Calculated properties

At the r²SCAN level, Al at the Ge position in argutite (germanium(IV) oxide) (on 1 of 8 sublattice sites) shows a lattice constant a of 4.412 Å, a lattice constant c of 2.872 Å, a mean distance from the doped site to its 6 nearest neighbours of 1.892 Å and a change in volume per atom of -0.301 %.

According to r²SCAN, Mg at the Ti position in Al$_{8}$PdTi$_{2}$ (P4/mmm) (on 1 of 8 sublattice sites) (remark: doubtful) has a substitution energy of 1.65 eV.

According to r²SCAN, Ag at the Pt position (next to 8 Ni and 4 Pt) in Ni$_{5}$Pt$_{5}$Co$_{2}$ (C2/m) (on 1 of 15 sublattice sites) has a lattice constant a of 11.31 Å, a lattice constant b of 3.660 Å, a lattice constant c of 8.359 Å, a mean distance from the doped site to its 12 nearest neighbours of 2.681 Å and a change in volume per atom of 0.382 %.

At the GGA-PBEsol level, the (010) surface of Cu2NiO3 (Pmmn) (14.0 Å film) (remark: not the ground state) shows a density of states within about 0.2 eV of the Fermi level of 0.634 states/eV per atom, a spin polarisation near the Fermi level of -6.20 % and a largest spin moment on one atom of 1.336 μB.

According to r2SCAN+SOC, the (11-20) surface of HfTa3C2As2 (P3m1) (5.0 Å film) has a work function of 4.23 eV.

According to optB88-vdW, Al$_{9}$Ag$_{2}$Ca$_{3}$ (C2/m) has a density of states within about 0.4 eV of the Fermi level of 0.271 states/eV per atom.

According to optB88-vdW, a 2D form of ordered SnS$_{0.5}$Se$_{1.5}$ (P$\bar{1}$) (2-layer slab) has an electron affinity of 5.49 eV.

At the r²SCAN level, FeCo2Pt3Ni2 (P4mm) shows a density of states within about 0.4 eV of the Fermi level of 0.811 states/eV per atom, a spin polarisation near the Fermi level of -62.48 % and a largest spin moment on one atom of 3.062 μB.

At the HISS level, GaPd$_{14}$Mn (P4/mmm) shows a density of states within about 0.4 eV of the Fermi level of 0.346 states/eV per atom, a spin polarisation near the Fermi level of -38.57 % and a largest spin moment on one atom of 4.502 μB.

At the r2SCAN+SOC level, a Pd$_{3}$RhSc$_{4}$(110) slab (P4/mmm) (film thickness 9.1 Å) (remark: doubtful: it includes the strain energy of another functional's geometry) shows a surface energy of 1.34 J/m2.

According to HISS, Y at the Nb position in AuNb$_{3}$ (Pm$\bar{3}$n) (on 1 of 24 sublattice sites) has a density of states within about 0.4 eV of the Fermi level of 0.824 states/eV per atom.

According to GGA-PBEsol, Cd at the Co position in L10 PtCo (on 1 of 16 sublattice sites) has a lattice constant a of 2.671 Å, a lattice constant c of 3.699 Å, a mean distance from the doped site to its 12 nearest neighbours of 2.733 Å and a change in volume per atom of 1.891 %.

At the HSE03 level, the neutral C self-interstitial in WTa$_{2}$Zr$_{3}$C$_{6}$ (P1) (36-atom simulation cell) shows a density of states within about 0.4 eV of the Fermi level of 0.241 states/eV per atom.

Experimentally, IrUSi3 (I4mm) has a band gap of 0 eV (a metal, no gap). At the HSE12s level, IrUSi$_{3}$ (I4mm) shows a calculated band gap of 0.00 eV.

At the r²SCAN level, Ce$_{2}$LiO$_{3}$H (Immm) shows a net moment of 0.26 μB/atom.

When Zn3Ru (I4/mmm) is measured, a = 3.768, c = 15.548 Å (293 K, diffraction). According to GGA-PBEsol, Zn$_{3}$Ru (I4/mmm) has a lattice constant a of 3.720 Å, a lattice constant c of 15.33 Å, a density of 9.301 g/cm³, a mean distance to the nearest neighbour of 2.608 Å and a mean distance from Ru to its 12 nearest neighbours of 2.660 Å.